compound, space group, case, experimental value, theory, remark, net magnetic moment μ [μB per atom]
ordered FeGe0.5Si0.5, P-6m2, -, "FeGe0.5Si0.5 (alloy, P213): saturation moment per atom = 0.1 μB (polycrystal, spontaneous moment)", r2SCAN, -, 0.87
CrFePdPt, Pmm2, -, -, LDA, -, 0.00
Cu3Au-type Ni3Pt, -, -, "saturation moment per atom = 0.415 μB (Cu3Au type, 0 K, ordered state)", LDA, -, 0.58
L12 MnZn3, -, -, -, PBE, not the ground state, 0.65
FeMnPt, I4mm, -, -, PBEsol, -, 0.00
CuO6Zn5, P3m1, +0.75% shear strain between [11-20] and [0001], -, PBEsol, -, 0.03
ReSe4Ti, P-6m2, -, -, PBE, -, 0.09
FeBr3 (ferric bromide), R-3, "+2.4% biaxial strain in the (0001) plane, other dimensions held", -, rVV10, -, 0.00
Heusler MnPd2Sb, -, -, saturation moment per atom = 1.1 μB (L2_1 Heusler), PBEsol, -, 1.09
Fe5CoB6, Amm2, "+3.6% biaxial strain in the (100) plane, other dimensions held", -, PBE, -, 0.67
Fe3Cu3Se4, Cm, -, -, PBEsol, -, 0.61
Nb2S8TaV, -, "isolated sheet, +2.4% biaxial strain in its plane", -, PBEsol, -, 0.15
rutile vanadium dioxide, P42/mnm, -, -, WC, -, 0.32
CrLi2Te2, P-4m2, -, -, PBEsol, -, 0.80
AlFeLa2O6, P4/mmm, -, -, LDA, doubtful, 0.25
chromium orthovanadate-III, -, -, -, HSEsol, -, 0.50
Co3Cu5, P-6m2, -, -, PBE, -, 0.62
α-MnTe, P63/mmc, -2% biaxial strain in the (0001) plane, -, PBEsol, -, 0.00
spinel zinc thiochromite, Fd-3m, -, "saturation moment per atom = 0.8571 μB (single crystal, in a saturating field, 1.5 K, pulsed-field magnetisation)", PBE, -, 0.86
B2 CoTi, Pm-3m, -, -, r2SCAN, -, 0.43
CuKNiO2, Cmcm, -, -, PBE+U, -, 0.40
BCRu, P-6m2, -, -, PBEsol, -, 0.25
MoS2Se2V, P-6m2, +2.4% biaxial strain in the (0001) plane, -, LDA, -, 0.11
La2Mn2O3Se2, I4/mmm, -3% uniaxial strain along [100], -, HSE03, -, 0.00
La2Mn2In, P4/mbm, -, -, PBE, -, 1.12
CoTe2Zn, P-4m2, -, -, PBEsol+U, -, 0.00
As2MnNb, P-3m1, +1% biaxial strain in the (0001) plane, -, PW91, -, 0.56
Mn2Sb3Sr2Zn, I4mm, -, -, r2SCAN, -, 0.90
CsKCrF6, F-43m, -, -, PW91, -, 0.22
Mn3NZn, Pm-3m, on the lattice of Ni3ZnN, -, PBEsol, -, 0.78
FeB2N3, R32, -2.4% biaxial strain in the (0001) plane, -, r2SCAN, -, 0.17
CuN2RbSc, P-4m2, +2% uniaxial strain along [100], -, PBEsol, -, 0.00